DFT (PBEsol) predicts that InAu$_3$ [Fm-3m, No. 225] has a volume of 18.0 Å³ per atom. Measurements on InAu3 (Pmmn) find a volume of 17.98 Å³/atom (diffraction).

SevenNet-0 (machine-learned potential) gives SrNiCuSi [R3m, No. 160] a volume of 19.1 Å³ per atom.